formula	space group	theory	result	experimental value
NaInSe2	R-3m	GGA-PBE	lattice constant c 21.165 Å	a = 3.972, c = 20.89 Å (powder, X-ray diffraction)
Ni3Ti-type TiPd3	-	GGA-PBE	lattice constant c 9.065 Å	a = 5.49, c = 8.98 Å (DO24)
LaAgSb2	P4/nmm	r²SCAN	lattice constant c 11.100 Å	a = 4.391, c = 10.848 Å (tetragonal ZrCuSi2-type, powder XRD)
CdCl2-type NiCl2	-	r²SCAN	lattice constant c 17.996 Å	c = 17.36 Å (C19)
wurtzite AlN	P63mc	r²SCAN	lattice constant c 4.979 Å	a = 3.112, c = 4.981 Å (wurtzite)
Cu2ZnSnSe4	I-42m	r²SCAN	lattice constant c 11.411 Å	a = 5.696, c = 11.385 Å
tetragonal LaC2	I4/mmm	GGA-PBEsol	lattice constant c 6.529 Å	a = 3.93, c = 6.57 Å (CaC2 type)
hexagonal ReB2	-	r²SCAN	lattice constant c 7.462 Å	a = 2.9, c = 7.478 Å (hexagonal, powder)
ScCu2	I4/mmm	r²SCAN	lattice constant c 8.326 Å	-
tetragonal BiOBr	P4/nmm	r²SCAN	lattice constant c 8.536 Å	a = 3.93, c = 8.13 Å (E0_1 type)
Ba3Sr2Ti5O15	C2/m	r²SCAN	lattice constant c 6.860 Å	-
alpha-NbO2	I41/a	r²SCAN	lattice constant c 5.992 Å	a = 13.7, c = 5.99 Å (powder neutron diffraction)
beta-GaS	-	r²SCAN	lattice constant c 16.071 Å	c = 15.5 Å (hexagonal)
Mn5Si3-type Ti5Si3	-	GGA-PBE	lattice constant c 5.130 Å	c = 5.162 Å (hexagonal)
In6S7	P21/m	r²SCAN	lattice constant c 17.384 Å; cell angle β 101.99 degrees	c = 17.166 Å (on the paper's own axes)
rhombohedral B4C	-	r²SCAN	lattice constant c 12.070 Å	c = 12.12 Å (rhombohedral, hexagonal axis)